ordered Cd0.5Hg0.5Se0.5Te0.5 (space group P3m1) / PET-OMAD-S (machine-learned potential) / B0 44 GPa
rock-salt NaBr (space group Fm-3m) / DFT (PBEsol) / B0 22 GPa; vs experimental value: bulk modulus 19.9 GPa (rocksalt, 293 K)
antifluorite dirubidium selenide, +1.5% biaxial strain parallel to (001) / DFT (PBEsol) / B0 14 GPa
ordered Na1.75Li0.25S (space group P-43m) / DFT (PBEsol) / B0 31 GPa
2H-stannic sulfide, +1.5% biaxial strain parallel to (0001) / PBE+D3(BJ) / B0 33 GPa; vs experimental value: SnS2 (berndtite, P-3m1): bulk modulus 29 GPa (single crystal, linear P-V fit to 5 GPa, static compression)
hexagonal zinc monoselenide / DFT (PBEsol) / B0 65 GPa; vs experimental value: ZnSe (F-43m): bulk modulus 64.9 GPa (polycrystal, ultrasonic pulse-echo overlap)
pyrite ferrous disulfide / PET-OMAD-S (machine-learned potential) / B0 168 GPa; vs experimental value: bulk modulus 140 GPa (pyrite, 298 K)
Ca2PI (space group R-3m) / DFT (PBEsol) / B0 37 GPa
Ga3 Li1 (space group Pm-3m) / PET-OMAD-S (machine-learned potential) / B0 65 GPa
Li1 Mg1 Pt1 Sn1 (space group F-43m) / DFT (PBEsol) / B0 98 GPa
ScBi (space group Fm-3m), on the lattice of ScSb / PET-OMAD-S (machine-learned potential) / B0 83 GPa
C2 Hf1 Nb1 (space group P4/nmm), 2/2 superlattice / DFT (PBEsol) / B0 282 GPa